formula; symmetry; system; theory; remark; result; experiment
C3 Ge1 Si1; Imm2, No. 44; external pressure of 2.5 GPa; DFT-r2SCAN; -; "lattice parameter a 2.791 Å; cell length b 16.10 Å; c-axis lattice parameter 4.380 Å; ρ_calc 4.613 g/cc; average nearest-neighbor distance 1.731 Å; shortest Si–X distance (X in the first shell) 1.836 Å"; -
ordered PbGe₀.₄Sn₀.₆; Imm2, No. 44; +2% (010) biaxial strain, out-of-plane dimension fixed; DFT-r2SCAN; -; "average nearest-neighbor distance 2.855 Å; shortest Sn–X distance (X in the first shell) 2.765 Å; maximum distance from Sn to its first-shell neighbors 2.952 Å"; -
Br6 Cs2 K1 Y1; Fm3̄m, No. 225; -; DFT-r2SCAN; -; theoretical energy band gap 4.89 eV; -
Cu2 Mo2 Nb3; R3m, No. 160; external pressure of 4.5 GPa; DFT-r2SCAN; -; atomic volume 15.6 Å^3/atom; -
Co1 Pb1 Sc2; P4/mmm, No. 123; -; DFT (LDA); doubtful; magnetization M 0.00 μB per atom; -
C₆H₆O₇; P2₁2₁2₁, No. 19; -; evGW@r²SCAN; -; theoretical lowest direct band-gap energy E_dir 9.100 eV; -
PbCdSe2; P3m1; at 6 GPa; DFT-r2SCAN; -; theoretical energy band gap 0.73 eV; -
CN6O; Pnma; +1.5% biaxial strain in the (001) plane; rev-vdW-DF2; doubtful: the pseudopotential, basis or grid may have caused an error; atomic volume 13.5 Å^3/atom; unstrained CN6O (Pnma): volume = 13.58 Å³/atom (150 K, diffraction)
Cu5 Rh1; P4/mmm, No. 123; -; RPA@r²SCAN; -; formation enthalpy 0.02 eV atom⁻¹; -
Mo3Ir2; P4/mmm; -; LAK; doubtful: it includes the strain energy of another functional's geometry; formation enthalpy -0.21 eV atom⁻¹; -
O1 Sn1; Cmce, No. 64; external pressure of 4 GPa; DFT (LDA); -; theoretical lowest direct band-gap energy E_dir 1.456 eV; O1 Sn1 (P4/nmm) at ambient pressure: smallest direct gap = 2.5 eV
Br1 H1 I1 Lu1; P3̄m1, No. 164; -; HSE06+D3(BJ); -; "theoretical lowest direct band-gap energy E_dir 4.246 eV; harmonic average of the effective mass of holes over crystal directions 1.091 mₑ"; -
scheelite LuNbO₄; -; -; HSE06+BSE; doubtful; "electron–hole binding energy of the lowest direct excitonic state 1.023 eV; E_opt (first bright exciton) 4.826 eV; n at 589 nm including e–h interaction 2.166"; -
NbW3C4; Fmm2; -; DFT-HSE06; -; atomic volume 10.5 Å^3/atom; -
Ni4 Rh1; I4/mmm, No. 139; -; PBEsol+SOC; -; magnetization M 0.65 μB per atom; -
HfAgZn2; Fm-3m; -; DFT-PBEsol; -; "single-crystal elastic constant C44 64.08 GPa; ν_H 0.349; polycrystalline longitudinal sound velocity 4.054 km s⁻¹; aggregate shear-wave velocity V_S 1.952 km s⁻¹; Debye temperature from elastic wave velocities 259.4 K"; -